crystal; space group; system; experimental value; theory; remark; E_f [eV atom⁻¹]
monoclinic In2GaBSb4; Pm; -; -; r2SCAN meta-GGA; -; 0.08
orthorhombic Ga4AsSb3; Fmm2; Amm2-type order, 50% pairs of dissimilar atoms; -; DFT (PBE); -; -0.19
FePtPdNi; Pmmm; -; -; PET-OMat-S (machine-learned potential); -; -0.15
trigonal FeCr5Se3Te3; P3m1; -; -; DFT (PBE); doubtful: it includes the strain energy of another functional's geometry; -0.07
SiSe2; P3121; -; SiSe2 (Ibam): formation enthalpy = -180 kJ/mol (298 K, thermochemical tables); r2SCAN meta-GGA; -; -0.38
trigonal Al3N2As; P3m1; -; -; SevenNet-l3i5 (machine-learned potential); doubtful: it relaxed to a cell whose proportions differ from the given one's by over 8%; -0.79
orthorhombic cesium lead tin iodide Cs2PbSnI6; Pmc21; -; -; DFT-LDA; -; -1.30
tetragonal HZO (HfZrO4); P-4m2; -; -; DFT (PBEsol); doubtful: it includes the strain energy of another functional's geometry; -3.72
orthorhombic niobium zirconium tantalum silicide NbZr2Ta5Si4; Cmm2; -; -; DFT (PBEsol); -; -0.65
orthorhombic GdFeAl intermetallic; Amm2; -; -; PBE+U; -; -0.25
cadmium telluride (CdTe); -; -; formation enthalpy = -24.3 kcal/mol, or -0.527 eV/atom (sphalerite); PET-OMat-S (machine-learned potential); doubtful: it includes the strain energy of another functional's geometry; -0.45
orthorhombic molybdenum platinum silicide MoPt2Si3; Pmc21; -; -; PET-OMat-S (machine-learned potential); -; -0.60
monoclinic yttrium gallium aluminum nitride Y2GaAlN4; P2/m; -; -; PET-OMAD-S (machine-learned potential); -; -1.18
orthorhombic Zr2SiPb; Pmn21; -; -; TPSS; doubtful: it includes the strain energy of another functional's geometry; -0.42
Ta3WC2; P-3m1; P-3m1 order with 12% unlike pairs; -; r2SCAN meta-GGA; -; -0.54
tetragonal strontium hafnium manganese oxide Sr2HfMnO6; P4/mmm; relaxed from Pmmm; -; DFT (PBEsol); -; -2.80